DFT results

DFT-PBEsol gives cubic Laves phase LuAl2 (space group #227) an atomic volume of 18.8 A^3/atom. r2SCAN0 gives TiBr4 (space group Pa-3) an atomic volume of 38.0 A^3/atom. As measured, it has a volume of 35.67 Å³/atom (diffraction). DFT-HSE06 gives ThRh3 (space group #221) an atomic volume of 17.0 A^3/atom. Experimentally, it has a volume of 17.82 Å³/atom (diffraction). r2SCAN+D3 predicts that YNiSi3 (space group #65) has an atomic volume of 16.0 A^3/atom. When YNiSi3 (Amm2) is measured, the volume is 16.59 Å³/atom (diffraction). r2SCAN+D4 gives scheelite YLF an atomic volume of 11.8 A^3/atom. As measured, it has a volume of 11.93 Å³/atom (diffraction). LAK predicts that HoRh (space group #221) has an atomic volume of 20.4 A^3/atom. In the lab, it shows a volume of 19.26 Å³/atom (diffraction). HSEsol predicts that Na3VB6O13 (space group #19) has an atomic volume of 10.5 A^3/atom. In experiments on it, the volume is 10.77 Å³/atom (273 K, diffraction). AM05 gives wurtzite aluminum nitride (space group #186) an atomic volume of 10.5 A^3/atom. When it is measured, the volume is 10.43 Å³/atom (diffraction).